Simulation summary

At the EAM (force field) level, Co2Pt4AuCu in P4mm (+3% biaxial strain in the (110) plane) shows a strain energy E_s of 12.39 meV atom⁻¹ and a mean in-plane stress σ_∥ (positive = tensile) of 4.502 GPa.
At the PET-OMat-S (machine-learned potential) level, MnFe₂Co₄Pd₂ in P3m1 shows a lowest optical-branch frequency at the BZ center (negative for an imaginary mode) of 18.66 cm⁻¹.
When C6H15N3O7 (P21) at ambient pressure is measured, the volume is 8.83 Å³/atom (293 K, diffraction). At the rVV10 level, C₆H₁₅N₃O₇ in P2₁ (0.5 GPa) shows a V/N of 8.3 Å3/atom.
According to rVV10, CaInI₃ in P2₁/m has an E_f of -1.48 eV per atom.
According to LDA, AuHg₄ in I4/m has an electronic DOS in a window of about ±0.2 eV centered on the Fermi energy of 0.326 states/eV per atom.
According to HSE06, Co₃Pd₅ in P2/m (remark: not the ground state; doubtful: it includes the strain energy of another functional's geometry) has an E_f of -0.29 eV per atom.
At the GGA-PBEsol level, RbAlS₂ in P4₂/m shows an incompressibility of 10 GPa.
According to r²SCAN, C₁₄H₁₄Cl₂N₂OZn in P-1 (3 GPa) (remark: doubtful) has a m_e* of 5.77 mₑ.
According to r²SCAN, CSi₅ in R32 (-0.5% (0001) biaxial strain) has a V/N of 16.1 Å3/atom.
At the PET-OMat-S (machine-learned potential) level, Ta₂CrOs in P4/mmm (remark: without LO-TO splitting) shows a highest-frequency Γ mode without LO–TO splitting of 272 cm⁻¹.
According to N12, Ge₂Si₃C₂ in R3m (3 GPa) has a computed bandgap of 0.00 eV.
At the TM level, Mg3RuPd2Ge3 in P-62m shows an electronic DOS in a window of about ±0.2 eV centered on the Fermi energy of 0.472 states/eV per atom.